Relaxed structures from a DFT study of Ir on Mo's site in MoS2 (R3m)

They can include metastable forms and reference structures, such as a clean host or a free molecule. Learned potentials proposed many of the starting structures, and made any amorphous part.

A periodic cell (IrMo15S32, charge -1), relaxed in DD-RSH-CAM with forces of up to 0.13 eV/Å left:
48
Lattice="6.3508 -3.6667 -6.1949 0 7.3333 -6.1949 6.3508 3.6667 6.1949" pbc="T T T"
S 1.844 6.292 -7.923
S 4.885 6.381 -7.791
S 3.201 3.644 -7.735
S 6.386 3.648 -7.738
S 9.554 3.714 -7.667
S 7.979 6.418 -7.695
S 11.226 6.557 -7.462
Mo 3.191 1.835 -6.198
Mo 6.349 1.817 -6.206
Mo 9.521 1.832 -6.182
Mo 1.645 4.62 -6.219
Mo 4.805 4.572 -6.216
Mo 7.924 4.577 -6.162
Mo 11.074 4.649 -6.065
Mo 9.445 7.38 -6.079
S 6.279 -1.964 -4.816
S 7.926 0.874 -4.674
S 6.341 3.637 -4.655
S 3.204 3.674 -4.681
S 1.709 6.423 -4.736
S 4.803 6.402 -4.675
S 4.768 0.917 -4.647
S 9.479 3.631 -4.617
S 7.864 6.409 -4.606
S 10.867 6.344 -4.434
S 3.209 1.86 -1.573
S 12.671 1.886 -1.594
S 1.598 4.608 -1.554
S 11.103 4.59 -1.564
S 9.471 1.827 -1.502
S 6.358 1.852 -1.541
S 4.773 4.628 -1.528
S 7.917 4.616 -1.518
S 6.302 7.417 -1.481
Ir 0.542 0.082 -0.25
Mo 3.299 -0.053 -0.089
Mo 1.568 2.759 -0.051
Mo 6.358 0.002 -0.009
Mo 4.773 2.774 -0.019
Mo 7.908 2.777 0.019
Mo 11.017 2.796 -0.013
Mo 6.344 5.549 0.022
S 3.176 1.813 1.467
S 6.32 1.845 1.536
S 4.765 4.592 1.542
S 7.932 4.623 1.548
S 9.492 1.894 1.568
S 6.378 7.401 1.564

A periodic cell (IrMo15S32, charge -2, net moment 1 μB), relaxed in DD-RSH-CAM with forces of up to 0.18 eV/Å left:
48
Lattice="6.3508 -3.6667 -6.1949 0 7.3333 -6.1949 6.3508 3.6667 6.1949" pbc="T T T"
S 6.341 -1.59 -7.88
S 4.756 0.961 -7.755
S 7.958 1.023 -7.777
S 4.824 6.399 -7.764
S 6.371 3.69 -7.734
S 9.539 3.701 -7.69
S 7.991 6.414 -7.679
S 11.31 6.503 -7.428
Mo 7.93 -0.797 -6.272
Mo 3.225 7.279 -6.263
Mo 4.747 -0.838 -6.221
Mo 3.198 1.841 -6.199
Mo 9.514 1.848 -6.186
Mo 6.355 1.859 -6.21
Mo 4.772 4.58 -6.208
Mo 7.931 4.579 -6.159
Mo 6.352 7.32 -6.19
Mo 11.082 4.531 -6.08
Mo 9.509 7.303 -6.066
S 6.351 -1.772 -4.771
S 1.522 6.385 -4.824
S 4.776 0.945 -4.659
S 7.933 0.938 -4.669
S 6.331 3.667 -4.654
S 4.744 6.41 -4.67
S 9.476 3.618 -4.6
S 3.206 3.652 -4.645
S 7.882 6.398 -4.605
S 10.937 6.293 -4.448
S 3.195 1.853 -1.567
S 9.561 7.295 -1.574
S 8.051 9.975 -1.634
S 6.37 1.825 -1.526
S 9.539 1.78 -1.486
S 4.763 4.591 -1.523
S 7.936 4.567 -1.511
S 6.3 7.327 -1.495
Ir 0.494 0.366 -0.257
Mo 4.766 2.745 -0.014
Mo 7.944 2.732 0.022
Mo 6.345 5.483 0.021
Mo 7.992 8.126 -0.029
S 3.144 1.823 1.467
S 6.332 1.826 1.536
S 4.75 4.56 1.54
S 7.951 4.574 1.542
S 9.562 1.855 1.562
S 6.385 7.314 1.554

A periodic cell (IrMo15S32, charge -3), relaxed in DD-RSH-CAM with forces of up to 0.12 eV/Å left:
48
Lattice="6.3508 -3.6667 -6.1949 0 7.3333 -6.1949 6.3508 3.6667 6.1949" pbc="T T T"
S 6.303 -1.617 -7.849
S 4.755 0.973 -7.773
S 7.953 1.013 -7.773
S 3.222 3.631 -7.772
S 4.848 6.385 -7.774
S 6.385 3.685 -7.726
S 9.552 3.712 -7.673
S 7.998 6.415 -7.674
S 11.344 6.543 -7.389
Mo 7.915 -0.807 -6.271
Mo 3.259 7.261 -6.27
Mo 6.351 1.848 -6.209
Mo 3.214 1.856 -6.202
Mo 9.506 1.85 -6.18
Mo 4.778 4.578 -6.208
Mo 7.941 4.585 -6.15
Mo 6.353 7.31 -6.186
Mo 11.105 4.541 -6.073
Mo 9.486 7.354 -6.071
S 6.291 -1.828 -4.826
S 1.552 6.363 -4.829
S 7.922 0.923 -4.667
S 6.339 3.66 -4.655
S 4.761 6.399 -4.662
S 4.773 0.951 -4.647
S 9.491 3.63 -4.598
S 3.213 3.656 -4.648
S 7.896 6.405 -4.598
S 10.966 6.332 -4.461
S 8.098 9.933 -1.658
S 3.187 1.846 -1.563
S 6.354 1.82 -1.522
S 9.495 1.792 -1.493
S 4.751 4.59 -1.517
S 7.935 4.582 -1.507
S 6.298 7.329 -1.493
Ir 0.582 0.334 -0.271
Mo 4.755 2.745 -0.012
Mo 7.921 2.742 0.022
Mo 11.013 2.866 -0.032
Mo 6.333 5.487 0.023
Mo 7.992 8.107 -0.032
S 3.134 1.812 1.462
S 6.319 1.823 1.537
S 4.74 4.559 1.542
S 7.953 4.59 1.537
S 9.524 1.877 1.559
S 6.388 7.312 1.556

A periodic cell (IrMo15S32, charge +3), relaxed in DD-RSH-CAM:
48
Lattice="6.3508 -3.6667 -6.1949 0 7.3333 -6.1949 6.3508 3.6667 6.1949" pbc="T T T"
Ir 6.353 3.667 -12.374
S 6.352 -1.834 -7.693
S 4.76 0.924 -7.711
S 7.943 0.923 -7.712
S 3.177 3.664 -7.71
S 6.35 3.666 -7.709
S 9.524 3.663 -7.712
S 1.592 6.422 -7.698
S 4.776 6.413 -7.723
S 7.926 6.412 -7.724
S 11.112 6.422 -7.699
Mo 4.76 -0.904 -6.177
Mo 7.946 -0.904 -6.178
Mo 3.168 1.829 -6.175
Mo 6.352 1.833 -6.173
Mo 1.598 4.582 -6.177
Mo 4.766 4.584 -6.174
Mo 7.938 4.584 -6.176
Mo 11.106 4.581 -6.179
Mo 3.2 7.325 -6.179
Mo 9.503 7.325 -6.181
S 6.353 -1.838 -4.664
S 1.59 6.425 -4.66
S 11.112 6.423 -4.662
S 4.759 0.919 -4.638
S 7.946 0.919 -4.639
S 3.176 3.665 -4.639
S 6.352 3.667 -4.635
S 9.528 3.665 -4.641
S 4.776 6.416 -4.631
S 7.929 6.415 -4.632
S 3.181 1.836 -1.524
S 6.352 1.84 -1.53
S 9.523 1.836 -1.524
S 4.768 4.582 -1.524
S 7.936 4.582 -1.524
S 6.352 7.331 -1.523
Mo 6.352 0.01 0.016
Mo 4.769 2.747 0.014
Mo 7.937 2.747 0.014
Mo 3.185 5.496 0.018
Mo 6.353 5.499 0.014
S 3.185 1.837 1.556
S 6.352 1.839 1.557
S 9.521 1.835 1.556
S 4.771 4.58 1.554
S 7.933 4.58 1.555
S 6.351 7.328 1.556

A periodic cell (IrMo15S32, charge -1), relaxed in DD-RSH-CAM:
48
Lattice="6.3508 -3.6667 -6.1949 0 7.3333 -6.1949 6.3508 3.6667 6.1949" pbc="T T T"
S 6.345 -1.65 -7.856
S 1.747 6.317 -7.866
S 4.754 0.954 -7.753
S 7.959 0.997 -7.767
S 3.201 3.643 -7.751
S 4.839 6.399 -7.771
S 6.375 3.679 -7.733
S 9.543 3.703 -7.678
S 7.981 6.412 -7.683
S 11.25 6.497 -7.471
Mo 4.741 -0.849 -6.218
Mo 3.187 1.841 -6.2
Mo 6.354 1.847 -6.209
Mo 9.524 1.836 -6.182
Mo 1.635 4.535 -6.22
Mo 4.78 4.582 -6.209
Mo 7.928 4.579 -6.154
Mo 6.353 7.327 -6.191
Mo 11.073 4.564 -6.065
Mo 9.486 7.314 -6.07
S 6.338 -1.841 -4.792
S 1.575 6.411 -4.791
S 4.773 0.939 -4.662
S 7.932 0.91 -4.674
S 3.201 3.667 -4.664
S 6.331 3.657 -4.651
S 4.753 6.414 -4.673
S 9.474 3.616 -4.597
S 7.874 6.4 -4.599
S 10.907 6.296 -4.424
S 3.211 1.861 -1.577
S 6.376 1.833 -1.53
S 9.527 1.789 -1.487
S 4.774 4.605 -1.526
S 7.931 4.581 -1.514
S 6.307 7.361 -1.485
Ir 0.446 0.246 -0.282
Mo 3.242 -0.034 -0.078
Mo 1.591 2.823 -0.074
Mo 7.943 2.746 0.022
Mo 4.775 2.756 -0.016
Mo 6.349 5.504 0.024
S 3.16 1.825 1.468
S 6.337 1.833 1.538
S 4.762 4.569 1.545
S 7.949 4.589 1.547
S 9.554 1.862 1.563
S 6.391 7.345 1.562

A periodic cell (IrMo15S32, charge +1, net moment 2 μB), relaxed in DD-RSH-CAM with forces of up to 0.12 eV/Å left:
48
Lattice="6.3508 -3.6667 -6.1949 0 7.3333 -6.1949 6.3508 3.6667 6.1949" pbc="T T T"
S 6.376 -1.782 -7.722
S 4.768 0.928 -7.733
S 7.951 0.941 -7.742
S 3.185 3.669 -7.744
S 6.349 3.669 -7.73
S 9.511 3.651 -7.745
S 7.936 6.408 -7.741
S 11.099 6.385 -7.718
Mo 4.774 -0.892 -6.195
Mo 3.184 1.837 -6.197
Mo 6.36 1.837 -6.197
Mo 4.763 4.589 -6.197
Mo 7.941 4.579 -6.198
Mo 6.362 7.327 -6.198
Mo 9.508 7.312 -6.198
S 6.378 -1.785 -4.673
S 4.768 0.929 -4.658
S 7.951 0.939 -4.653
S 3.185 3.67 -4.65
S 6.35 3.669 -4.663
S 9.514 3.653 -4.652
S 7.937 6.406 -4.654
S 11.101 6.383 -4.681
S 1.51 6.468 -4.739
S 4.775 6.412 -4.647
S 4.775 -0.92 -1.554
S 1.512 -0.865 -1.463
S 6.371 1.829 -1.539
S 9.542 1.83 -1.536
S 3.199 1.852 -1.538
S 4.779 4.577 -1.539
S 7.954 4.574 -1.538
S 6.354 7.311 -1.539
Mo 3.234 0.013 -0.003
Ir 12.573 0.092 -0.004
Mo 4.79 2.748 -0.002
Mo 7.955 2.742 -0.002
Mo 1.638 2.802 -0.004
Mo 3.184 5.499 -0.003
Mo 6.366 5.483 -0.002
Mo 4.745 8.184 -0.006
Mo 7.953 8.205 -0.004
S 6.372 1.827 1.535
S 9.54 1.827 1.535
S 3.198 1.851 1.534
S 4.779 4.577 1.536
S 7.955 4.574 1.535
S 6.353 7.313 1.532

A periodic cell (IrMo15S32, net moment 3 μB), relaxed in DD-RSH-CAM:
48
Lattice="6.3508 -3.6667 -6.1949 0 7.3333 -6.1949 6.3508 3.6667 6.1949" pbc="T T T"
S 6.354 -1.816 -7.702
S 4.765 0.932 -7.743
S 7.942 0.932 -7.743
S 3.194 3.661 -7.743
S 6.354 3.663 -7.732
S 9.514 3.662 -7.743
S 1.594 6.422 -7.7
S 4.785 6.408 -7.748
S 7.923 6.407 -7.748
S 11.114 6.422 -7.699
Mo 3.186 1.838 -6.197
Mo 6.355 1.83 -6.198
Mo 9.523 1.838 -6.197
Mo 1.623 4.54 -6.197
Mo 4.772 4.581 -6.198
Mo 7.937 4.581 -6.198
Mo 6.355 7.326 -6.199
S 6.354 -1.818 -4.693
S 4.767 0.932 -4.651
S 7.942 0.931 -4.652
S 3.196 3.662 -4.651
S 6.354 3.663 -4.664
S 9.513 3.662 -4.652
S 1.595 6.422 -4.695
S 11.114 6.422 -4.695
S 4.785 6.407 -4.649
S 7.924 6.406 -4.649
S 3.187 1.845 -1.534
S 6.354 1.835 -1.538
S 9.52 1.845 -1.534
S 4.767 4.588 -1.535
S 7.941 4.588 -1.535
S 6.354 7.334 -1.53
Ir 0.004 0.016 -0.009
Mo 3.247 0.004 -0.003
Mo 9.462 0.003 -0.004
Mo 1.624 2.794 -0.002
Mo 4.775 2.752 -0.002
Mo 7.934 2.752 -0.002
Mo 11.085 2.794 -0.002
Mo 6.355 5.498 -0.001
Mo 4.736 8.207 -0.002
S 3.189 1.843 1.531
S 6.354 1.832 1.532
S 9.52 1.843 1.531
S 4.766 4.587 1.533
S 7.942 4.587 1.533
S 6.354 7.334 1.529

A periodic cell (IrMo15S32, net moment 1 μB), relaxed in HSE06 with forces of up to 0.11 eV/Å left:
48
Lattice="6.3508 -3.6667 -6.1949 0 7.3333 -6.1949 6.3508 3.6667 6.1949" pbc="T T T"
S 1.708 6.34 -7.773
S 7.917 0.897 -7.734
S 3.204 3.644 -7.739
S 6.363 3.651 -7.73
S 9.51 3.665 -7.743
S 4.795 6.396 -7.745
Mo 7.916 -0.918 -6.194
Mo 3.178 1.834 -6.199
Mo 6.337 1.812 -6.198
Mo 9.498 1.829 -6.197
Mo 1.635 4.545 -6.199
Mo 4.783 4.567 -6.198
Mo 7.943 4.588 -6.197
Mo 11.077 4.554 -6.195
Ir 0.285 7.285 -6.197
Mo 3.222 7.303 -6.198
Mo 6.347 7.317 -6.198
S 11.223 6.511 -4.766
S 6.284 -1.892 -4.73
S 7.916 0.9 -4.657
S 3.203 3.643 -4.658
S 6.362 3.65 -4.664
S 4.795 6.396 -4.65
S 4.746 0.921 -4.642
S 9.507 3.664 -4.648
S 1.709 6.338 -4.622
S 7.944 6.42 -4.65
S 7.94 -0.914 -1.554
S 9.452 1.867 -1.55
S 11.095 4.592 -1.563
S 3.153 1.828 -1.533
S 6.317 1.829 -1.537
S 12.638 1.775 -1.47
S 4.74 4.582 -1.532
S 7.913 4.599 -1.537
S 6.351 7.34 -1.53
S 11.223 -0.825 -1.432
Mo 9.456 0.074 -0.006
Mo 4.738 2.744 -0.002
Mo 7.89 2.765 -0.003
Mo 10.99 2.8 -0.007
Mo 6.33 5.502 -0.002
S 3.157 1.827 1.534
S 6.318 1.828 1.533
S 9.457 1.865 1.539
S 4.739 4.582 1.528
S 7.915 4.598 1.533
S 6.353 7.339 1.529

A periodic cell (IrMo15S32, net moment 1 μB), relaxed in DD-RSH-CAM with forces of up to 0.11 eV/Å left:
48
Lattice="6.3508 -3.6667 -6.1949 0 7.3333 -6.1949 6.3508 3.6667 6.1949" pbc="T T T"
S 1.709 6.34 -7.773
S 7.918 0.899 -7.734
S 3.204 3.644 -7.739
S 6.362 3.65 -7.73
S 9.509 3.665 -7.742
S 4.794 6.397 -7.744
Mo 7.918 -0.916 -6.194
Mo 3.178 1.834 -6.199
Mo 6.337 1.812 -6.198
Mo 9.498 1.829 -6.197
Mo 1.635 4.545 -6.199
Mo 4.783 4.567 -6.198
Mo 7.941 4.587 -6.198
Mo 11.077 4.555 -6.195
Ir 0.28 7.283 -6.197
Mo 3.222 7.304 -6.198
Mo 6.347 7.317 -6.198
S 11.218 6.509 -4.763
S 6.286 -1.891 -4.73
S 7.917 0.901 -4.657
S 3.203 3.643 -4.658
S 6.361 3.65 -4.664
S 4.795 6.397 -4.651
S 4.747 0.922 -4.641
S 9.507 3.664 -4.649
S 1.711 6.337 -4.622
S 7.941 6.419 -4.649
S 7.938 -0.916 -1.555
S 11.096 4.593 -1.563
S 3.153 1.828 -1.533
S 6.318 1.83 -1.536
S 12.639 1.777 -1.469
S 9.454 1.866 -1.548
S 4.741 4.582 -1.531
S 7.913 4.599 -1.536
S 6.351 7.34 -1.53
S 11.217 -0.827 -1.434
Mo 9.454 0.069 -0.006
Mo 4.739 2.744 -0.002
Mo 7.891 2.766 -0.002
Mo 10.993 2.802 -0.006
Mo 6.33 5.502 -0.002
S 3.157 1.827 1.533
S 6.319 1.828 1.532
S 9.459 1.864 1.538
S 4.74 4.582 1.528
S 7.916 4.598 1.533
S 6.354 7.339 1.529
